First-principles data

Within PBE, a (11-20) film of CdZn3S4 (about 8 Å thick (on the ordered crystal's own axes)) is found to have an electron affinity of 3.91 eV. the (0001) rhombohedral In2O3 surface (4.9 Å thin film) was studied in PBE0@PBE, where its electron affinity equals 3.93 eV. Experiment gives In2O3 (Ia-3) an electron affinity of 4.3 eV. Within vdW-DF2, the (11-20) B2NP surface (space group R3m, no. 160) (7.3 Å thin film) is found to have an electron affinity of 4.77 eV. A Sn substitutional on Ti (Sn(Ti)) in a sheet of TiCl3 (1/8 substitution) was studied in PBE, where its electron affinity equals 5.29 eV. A neutral W monovacancy (V(W)) in a sheet of WS2 (periodic cell with 36 atoms) was studied in HSE06, where its electron affinity equals 5.31 eV. the (110) beta-ThCl4 surface (11.9 Å thin film) was studied in r²SCAN+rVV10, where its electron affinity equals 4.43 eV. the (11-20) ordered Zn0.5Hg0.5Se0.5Te0.5 surface (space group R3m, no. 160) (8.6 Å thin film) was studied in optB86b-vdW, where its electron affinity equals 4.35 eV. Within LDA+SOC, a sheet of HfPtS2Se2 (space group Pm) (2 layers) (remark: doubtful) is found to have an electron affinity of 5.05 eV. Within r²SCAN, the (110) SrCaPBr surface (space group P4/mmm, no. 123) (9.2 Å thin film) is found to have an electron affinity of 2.50 eV. Within PBEsol, a (100) film of TiO2 (about 9 Å thick) is found to have an electron affinity of 5.30 eV. Within PBE, the (11-20) ordered Cd0.5Hg0.5S surface (space group P3m1, no. 156) (8.3 Å thin film) is found to have an electron affinity of 4.47 eV. Al substituting for Hg in a sheet of HgSO4 (1 in 4) was studied in MS2 (remark: doubtful), where its electron affinity equals 5.92 eV. the (110) GaP surface (7.8 Å thin film) was studied in MS2, where its electron affinity equals 4.13 eV. In experiments on it, the electron affinity is 3.74 eV ((110) face, photoemission ionisation energy less the band gap). Within LDA, a (110) film of InAs (about 9 Å thick, with N for the outermost As) is found to have an electron affinity of 4.96 eV. The (100) surface of α-cristobalite SiO2 (space group P43212) (5.0 Å film) was studied in PBE+D3, where its electron affinity equals 2.18 eV. Experiment gives SiO2 (amorphous) an electron affinity of 0.9 eV (300 K, approximate). the (11-20) ordered Mg0.5Zn0.5Se surface (space group P3m1, no. 156) (6.2 Å thin film) was studied in PBE+D3(BJ), where its electron affinity equals 3.54 eV. the (110) InP surface (4.2 Å thin film) was studied in PBE, where its electron affinity equals 3.58 eV. In the lab, the (110) surface of InP (F-43m) shows an electron affinity of 4.38 eV (single crystal, (110) face, photoelectric threshold minus gap). the (100) In3P2As surface (space group Imm2, no. 44) (6.3 Å thin film) was studied in revPBE, where its electron affinity equals 4.46 eV. the (10-10) wurtzite H4NF surface (3.8 Å thin film) was studied in LDA, where its electron affinity equals 1.23 eV. Within PBE, the (11-20) surface of Ga2AlP3 (space group P3m1) (3.9 Å film) is found to have an electron affinity of 3.76 eV. Within PBE, the (11-20) CuPt-ordered In0.5Ga0.5Sb surface (4.5 Å thin film) is found to have an electron affinity of 3.83 eV. Within LDA, a sheet of Hf2ZrSe6 (space group C2/m) (1 layer) is found to have an electron affinity of 5.40 eV. Within PBE, the (11-20) ordered Ga0.8Al0.2Sb surface (space group R3m, no. 160) (4.4 Å thin film) is found to have an electron affinity of 3.87 eV. the (11-20) CuPt-ordered GaP0.5As0.5 surface (7.8 Å thin film) was studied in PBEsol, where its electron affinity equals 4.14 eV.